Calculated properties

At the GGA-PBEsol level, In3 P2 (R-3m, no. 166) shows a density of states within about 0.2 eV of the Fermi energy of 0.258 states/eV per atom.

At the DSH level, InB4N5 (Imm2) shows a calculated band gap of 3.77 eV.

According to GGA-PBEsol, CdZnSn2Sb4 (I-4) (at 4.5 GPa) (remark: without LO-TO splitting) has a top zone-centre optical mode of 220 cm⁻¹.

At the PET-OMat-S (machine-learned potential) level, Al3 Pd1 Sr1 (I4mm, no. 107) (+2.25% [001]/[110] shear strain) shows an E(ε) − E(0) of 1.199 meV/atom and a shear stress τ of 0.822 GPa.

At the HSE06 hybrid DFT level, Mo5 Nb1 Pt2 (P-4m2, no. 115) shows a calculated band gap of 0.00 eV.

At the MS-B86bl level, Al1 B8 Ta3 (P6/mmm, no. 191) shows a volume of 9.1 Å3/atom.

At the AM05 level, Mg2Ge2PBi3 (C2) (+2.25% shear strain between [001] and [010]) shows an E(ε) − E(0) of 0.179 meV/atom and a shear stress τ of 0.159 GPa.

According to r2SCAN meta-GGA, CdZn3Te4 (P-4m2) (-0.8% biaxial strain in the (001) plane) has a unit-cell parameter a of 4.355 Å, a unit-cell edge length c of 12.63 Å, a density of 5.679 g/cm^3, an average nearest-neighbor distance of 2.670 Å, a minimum first-shell distance around Cd of 2.809 Å and a maximum distance from Cd to its first-shell neighbors of 2.809 Å.

According to DFT-LDA, Br6 Ca2 K1 Na1 (R3, no. 146) has a formation energy of -2.25 eV atom⁻¹.

At the r2SCAN meta-GGA level, In2Al4N3As3 (P3m1) shows a volume of 17.8 Å3/atom.

According to r2SCAN meta-GGA, Li2InGaS4 (I-4) (at 8 GPa) has a volume of 18.7 Å3/atom.

At the DFT-LDA level, Ta2O5 (ditantalum pentoxide) (Cmmm, no. 65) shows a calculated direct gap Eg,dir of 2.686 eV. When Ta2O5 (Amm2) is measured, the band gap is 4.0 eV (powder, diffuse reflectance).